When Al$_{4}$Nb$_{2}$Sc (#139) (using the LuNb$_{2}$Al$_{4}$ cell parameters) is calculated with HISS, the calculated band gap E$_{g}$ is 0.0 eV.
When C$_{13}$H$_{11}$Br$_{2}$N$_{2}$Sb (#8) is calculated with DD-RSH-CAM, the calculated band gap E$_{g}$ is 4.4 eV.
When CuNi$_{2}$Ru$_{3}$ (#99) (-1.5% biaxial strain parallel to (001)) is calculated with r2SCAN, the calculated band gap E$_{g}$ is 0.0 eV.
When stannite-type SnHgCu$_{2}$S$_{4}$ (-1% biaxial strain parallel to (001)) is calculated with HSE06, the calculated band gap E$_{g}$ is 0.8 eV. When unstrained SnHgCu2S4 (I-42m) is measured, the band gap is 0.9 eV (powder, diffuse reflectance).
We ran rev-vdW-DF2 on C$_{3}$S$_{8}$ (#2) (under 6 GPa) and found that its calculated band gap E$_{g}$ is 0.8 eV.
We ran SCAN+rVV10 on BaAgBiTe3 (P21/m) and found that its calculated band gap E$_{g}$ is 0.7 eV.
We ran r2SCAN+D3(BJ) on Sb4As2TeS3 (Cm) and found that its calculated band gap E$_{g}$ is 0.3 eV.
When ZnHgMg$_{2}$S$_{4}$ (#8) is calculated with r2SCAN, the calculated band gap E$_{g}$ is 1.8 eV.
We ran rev-vdW-DF2+SOC on SnTiS$_{2}$Se$_{2}$ (#164) and found that its calculated band gap E$_{g}$ is 0.0 eV.
When C$_{2}$H$_{8}$CdI$_{2}$N$_{4}$Se$_{2}$ (#14) is calculated with DD-RSH-CAM, the calculated band gap E$_{g}$ is 5.2 eV.
When rock-salt CdS (Fm-3m) is calculated with r2SCANh, the calculated band gap E$_{g}$ is 1.3 eV. Experimentally, CdS (hexagonal (greenockite)) has a band gap of 2.42 eV (direct).
We ran HSE06 on PbSiGe2 (Amm2) and found that its calculated band gap E$_{g}$ is 0.0 eV.